Formula; Space group; Method; Remark; Result; measured
Heusler Co2VGa; -; RPBE; -; "spin magnetic moment of Co 0.98 μ_B; spin magnetic moment of V 0.14 μ_B"; -
hcp Co; P63/mmc; LDA; -; spin magnetic moment of Co 1.56 μ_B; ordered moment 1.71 μB (powder, for Co)
CdCl2-type CoCl2; -; HSEsol; -; spin magnetic moment of Co 2.66 μ_B; ordered moment 3 μB (for Co, by neutron diffraction)
CoSb2O6; P42/mnm; PBE+D3; D3 may have made this false; spin magnetic moment of Co 2.48 μ_B; ordered moment 3.3 μB (for Co, give or take 0.2, extrapolated to 0 K, by neutron diffraction)